DFT results

Calculations on Ag2BaTe2 [I4/mmm, tetragonal] with DFT (PBEsol) yield a computed smallest valence-to-conduction band gap at the same k-point of 0.618 eV.

With TASK, we obtain for ordered Rb0.5Na0.5ZnBi [P-3m1, trigonal] (remark: doubtful: the gap is so narrow that the bands may be crossed or inverted) a computed smallest valence-to-conduction band gap at the same k-point of 0.133 eV.

With B1WC, we obtain for ordered Cd0.25Hg0.25Zn0.5Se [Cm, monoclinic] (+2% strain along [100], no Poisson relaxation) a computed smallest valence-to-conduction band gap at the same k-point of 1.127 eV.

Calculations on CaKI2Br [P1, triclinic] (+3% equibiaxial strain in (001), other strain components zero) with r2SCAN+D4+SOC yield a computed smallest valence-to-conduction band gap at the same k-point of 4.394 eV.

With RS-DDH, we obtain for BaSbO3 [R3, rhombohedral] (using the BaBiO3 cell parameters) a computed smallest valence-to-conduction band gap at the same k-point of 4.044 eV. In experiments on unstrained BaSbO3 (breathing-distorted cubic perovskite, Fm-3m), the smallest direct gap is 2.54 eV (powder, 300 K, diffuse reflectance spectroscopy).

Calculations on SnAs2O6F2 [P-3m1] with HSE06+D3 (remark: doubtful: two programs disagree under rVV10) yield a computed smallest valence-to-conduction band gap at the same k-point of 4.170 eV.

With DFT-LDA, we obtain for CdS [R3m] (+2.25% biaxial strain in the (0001) plane, other dimensions held) a computed smallest valence-to-conduction band gap at the same k-point of 1.076 eV. In the lab, unstrained CdS (greenockite, P63mc) shows a band gap of 2.4 eV.

Calculations on MgCs2H4 [I4/mmm, tetragonal] with GLLB-SC yield a computed smallest valence-to-conduction band gap at the same k-point of 6.609 eV.